First-principles data

compound & space group & measured & method & remark & ΔH$_f$ [eV/atom] \\
\hline
TaBSe & R-3m & - & RPA@r²SCAN & - & -0.86 \\
Sc$_2$InSe & R3m & - & LDA & - & -1.05 \\
MgTaN$_2$ & R$\bar{3}$m & - & BEEF-vdW & - & -1.04 \\
ordered HgBr$_{0.25}$Cl$_{1.25}$I$_{0.5}$ & Fmm2 & - & r²SCAN+D3(BJ) & - & -0.71 \\
HgZn4SSe4 & R3m & - & optB88-vdW & - & -0.64 \\
MgOsO$_4$ & P2/c & - & PBEsol & - & -1.61 \\
YSc$_4$InN$_6$ & Pm & - & r2SCAN & - & -1.74 \\
Cu$_2$SiSe$_3$ & Imm2 & - & r2SCAN & - & -0.35 \\
Hf$_2$CO & P4/nmm & - & r2SCAN & - & -1.76 \\
YVB$_4$ & P6/mmm & - & LDA & - & -0.75 \\
Y$_3$AuCu$_2$ & P4/mmm & - & HSE06 & - & -0.48 \\
NaSr2LaS4 & P2/m & - & LDA & - & -2.10 \\
wurtzite MgSe & - & MgSe (phase not stated): formation enthalpy = -272.9 kJ/mol & PET-OMat-S (machine-learned potential) & - & -1.26 \\
yavapaiite-type BaGeP$_2$O$_8$ & - & - & SevenNet-0 (machine-learned potential) & - & -2.39 \\
TeSeO4 & Pmc21 & - & HSE06+D3(BJ) & - & -0.80 \\
Tl$_2$ZnF$_4$ & I4/mmm & - & LDA & - & -2.10 \\
CaHfSb & P4/nmm & - & PET-OMAD-S (machine-learned potential) & - & -0.73 \\
BaCa$_2$P$_2$ & P$\bar{3}$m1 & - & PET-MAD-S 1.6+D3(BJ) (machine-learned potential) & - & -1.38 \\
CrZnAl$_2$ & I$\bar{4}$m2 & - & HSE06 & doubtful: a missing or small moment may come from starting with too little spin, or none & 0.14 \\
RuNi$_3$ & I4/mmm & - & PBEsol & - & 0.09 \\
KRbLaBiSe4 & P2/m & - & r²SCAN+SOC & - & -1.46 \\
KNaZnO2 & C2/c & - & HSE06 & - & -1.38 \\
rock salt SrO & - & formation enthalpy = -592 kJ/mol, or -3.068 eV/atom (298 K, Kubaschewski thermochemical tables) & r²SCAN+rVV10 & - & -3.05 \\
Tl$_4$As$_3$Bi & P$\bar{4}$3m & - & HSE06 & - & 0.11 \\
ordered In$_{0.5}$Ga$_{0.5}$Y$_2$P$_3$ & Cm & - & LDA & doubtful: it includes the strain energy of another functional's geometry & -0.86 \\
TiV$_2$SiC$_4$ & P3m1 & - & PBEsol & - & 0.03 \\
KSnBr3 & R3c & - & vdW-DF-cx & - & -1.52 \\
CdIn$_2$SiO$_6$ & R$\bar{3}$ & - & r2SCAN & - & -1.93 \\
Li$_2$SrSnTeSe$_3$ & Cm & - & BLYP & doubtful: it relaxed to a cell whose proportions differ from the given one's by over 8% & -1.19 \\
Sr2Au3Ga & Pmm2 & - & r2SCAN & - & -0.76 \\
Sr$_2$Ca$_2$Zn$_2$Bi$_3$As & Cm & - & PBEsol & - & -0.78 \\
ordered ZnS$_{0.8}$Te$_{0.2}$ & I$\bar{4}$ & - & LDA & - & -0.81 \\